Computed values

Q: What does PBE+U give for monoclinic Gd2V2MoCr4 (P21/c, monoclinic)?
A: The unit-cell parameter a is 6.795 Å, the lattice parameter b is 7.116 Å, the cell parameter along the c axis is 6.915 Å and the lattice parameter β (conventional cell) is 109.4 °.

Q: What does PBEsol give for B2 CoFe (Pm-3m)?
A: The atomic volume is 11.1 Å^3/atom.
Measurements on CoFe (Pm-3m) find a volume of 11.66 Å³/atom (diffraction).

Q: What does PBEsol give for WTiV2Si4 (Pmm2)?
A: The E_f is -0.39 eV per atom.

Q: What does rigid-ion Morse (force field) give for monoclinic Mg7ZnO8 (P2/m, monoclinic) (biaxially strained by +1.5% in the (010) plane)?
A: The total energy per atom referenced to zero strain is 4.449 meV per atom and the mean in-plane stress (negative in compression) is 4.918 GPa.